{"formula": "YCoC2", "sg": "Amm2", "xc": "PBE", "lattice constant a [Å]": 3.581, "lattice constant b [Å]": 4.506, "lattice constant c [Å]": 5.978, "density [g/cm³]": 5.918, "mean distance to the nearest neighbour [Å]": 1.833, "measured": "a = 3.54, b = 4.52, c = 6.03 Å (on the paper's own axes)"}